Simulation summary

When Nb10FeCo [I4/mmm] is calculated with PET-OMat-S (machine-learned potential), the volume is 17.1 Å³/atom.
When LaPdSi [P-6m2] (ε = +2.4% along [1-100], all other strain components zero) is calculated with LAK, the density of states within about 0.2 eV of the Fermi level is 0.701 states/eV per atom, the mean Fermi velocity is 4.137 10⁵ m/s, the energy relative to the unstrained cell is 5.564 meV/atom and the uniaxial stress, positive in tension is 3.173 GPa.
We ran r²SCAN+rVV10 on thallous fluoride [P4/nmm] (P = 2 GPa) and found that its change in volume is -6.244 %.
We ran vdW-DF2 on BaCdCu [P-6m2] and found that its formation energy is -0.36 eV/atom.
We ran DFT (r2SCAN) on CsNaSe [P4_2/mmc] and found that its hole mass (harmonic mean over directions) is 1.904 m_e.
When Y2CoPdC [P4/mmm] is calculated with DFT (PBEsol), the elastic constant C33 is 377.2 GPa, the elastic constant C44 is 33.57 GPa, the Drude plasma energy (mean over directions) is 4.581 eV, the Drude plasma energy (in the basal plane) is 3.621 eV, the Drude plasma energy (along c) is 6.061 eV and the resistivity times mean free path, ρλ (mean over directions) is 12.86 10⁻¹⁶ Ω m².
When Al3GaP2As2 [Pmm2] is calculated with DFT (r2SCAN), the transverse speed of sound in a polycrystal is 3.768 km/s and the elastic Debye temperature is 447.3 K.
We ran MS0 on In2Al4AsPSb4 [Cm] and found that its formation energy is -0.24 eV/atom.
We ran DFT (r2SCAN) on Ba2ErPO6 [Fm-3m] and found that its volume is 12.8 Å³/atom.
We ran DFT (r2SCAN) on Fe3CoSn8 [P422] (remark: not the ground state) and found that its magnetic moment is 0.64 μB/atom.
We ran DFT (PBEsol) on GaY2Ag [Fm-3m] (at the lattice parameters of MgY2Ag) and found that its density of states within about 0.2 eV of the Fermi level is 0.787 states/eV per atom and its mean Fermi velocity is 2.575 10⁵ m/s.
As measured, unstrained SrHfO3 (cubic perovskite, Pm-3m) has a band gap of 6.1 eV. We ran hybrid DFT (HSE06) on strontium hafnium oxide [Imma] (at the lattice parameters of SrPtO3) and found that its calculated band gap is 5.73 eV.
When ZnNi2AuN [P4/mmm] (on the lattice of MgNi2AuN) is calculated with DFT (PBEsol) (remark: without LO-TO splitting), the highest zone-center phonon is 547 cm-1.
We ran hybrid DFT (HSE06) on lithium aluminum iodide [I-4] (-1.5% isotropic strain within the (100) plane) and found that its lowest optical phonon at the zone centre (negative if imaginary) is 25.22 cm⁻¹.
We ran r²SCAN+D3(BJ)-ATM on SrLaAgSe3 [Cmcm] and found that its volume is 27.3 Å³/atom.
In the lab, PbTe (Fm-3m) shows a highest zone-centre phonon of 31.7 cm⁻¹ (a transverse optical mode, at 300 K). We ran DFT (LDA) on rock salt lead(II) telluride (remark: without LO-TO splitting) and found that its highest zone-center phonon is 53 cm-1.
We ran r²SCAN+SOC on CsNa2SbSeS3 [Cm] and found that its calculated smallest direct gap is 2.480 eV.
We ran MACE-MPA-0 (machine-learned potential) on NiAu2Si [I4/mmm] and found that its volume is 15.0 Å³/atom.
We ran PET-OMat-S (machine-learned potential) on Ta2W2Ti [P-1] and found that its volume is 17.1 Å³/atom.
When Pd2In3 [P-3m1] (ε = +2% along [11-20], all other strain components zero) is calculated with hybrid DFT (HSE06), the density of states within about 0.2 eV of the Fermi level is 0.236 states/eV per atom, the energy relative to the unstrained cell is 3.371 meV/atom and the uniaxial stress, positive in tension is 2.812 GPa.
We ran optB88-vdW on YPt5Al2 [I4/mmm] and found that its volume is 16.2 Å³/atom.
We ran DFT (LDA) on D019 titanium trialuminide and found that its volume is 15.1 Å³/atom.
When Mg2CdO3 [P-3m1] is calculated with DFT (r2SCAN) (remark: without LO-TO splitting), the highest zone-center phonon is 603 cm-1.
We ran DFT (PBEsol) on Cs2LiAg3Cl4I2 [P1] and found that its shear modulus (Hill average) is 3.63 GPa, its Young's modulus (Hill average) is 9.68 GPa, its highest zone-centre vibration of the computed cell is 420.6 cm⁻¹, its energy of mixing from CsLi2Cl2I and CsAg2Cl2I in the P21/m structure is 2.763 meV/atom, its Poisson's ratio (Hill average) is 0.334 and its longitudinal speed of sound in a polycrystal is 1.831 km/s.